Simulation summary

TaRe2B in Cmcm by Meep, on r2SCAN → wire-grid extinction ratio (ER) at λ = 365 nm 46.8 dB, pass-axis transmittance of the wire grid at 365 nm 60 %
calcium magnesium phosphide CaMgP₈ in C222₁ by r2SCAN+rVV10 → V/N 21.2 Å3/atom
C4H11NBr2 in Pnma by r2SCAN+rVV10 → V/N 10.5 Å3/atom; vs measured: volume = 10.80 Å³/atom (115 K, diffraction)
SrMg(TeO3)2 in P21/c by DFT-r2SCAN → V/N 14.8 Å3/atom
cobalt nickel boride CoNiB in Fmmm, (131) facet by DFT-r2SCAN → surface energy γ 2.48 J/m²
Ge3P5 in C2/m by DFT-HSE06 → magnetic moment per atom 0.00 μB per atom
sodium barium lead antimonide Na₄Ba₅Pb₂Sb₄ in P3̄m1 by HSE06 with spin-orbit coupling → energy gap Eg from HSE06 with spin-orbit interaction 0.23 eV, topological gap (HSE06) 0.23 eV
fergusonite YNbO₄ in C2/c by r2SCAN+rVV10 → V/N 12.2 Å3/atom; vs measured: volume = 12.22 Å³/atom (diffraction)